DFT results

HfZrTiN₃ in P3m1, #156 was studied in PET-OMat-S (machine-learned potential), where its volume equals 11.2 Å³/atom. C₂HgN₂S₂ in C2/m, #12 (pressurized to 0.5 GPa) was studied in HSE06+D3, where its volume equals 19.8 Å³/atom. In the lab, C2HgN2S2 (C2/m) at ambient pressure shows a volume of 20.12 Å³/atom (diffraction). palladium monogermanide in P2₁3, #198 was studied in HSE12s, where its volume equals 15.5 Å³/atom. Experimentally, PdGe (Pnma) has a volume of 15.75 Å³/atom (diffraction). BSe in P-3m1 was studied in LDA, where its volume equals 16.0 Å³/atom. NaF3 in R-3m was studied in WC, where its volume equals 11.9 Å³/atom. Al₅Sn in Cmmm, #65 was studied in r2SCAN+D3(BJ), where its volume equals 17.4 Å³/atom. Bi2SiO5 in Cmc21 (-1% biaxial strain in the (100) plane) was studied in r²SCAN, where its volume equals 13.8 Å³/atom. Within GGA-PBEsol, Pd₂CuSn in P4/mmm, #123 is found to have a volume of 15.1 Å³/atom.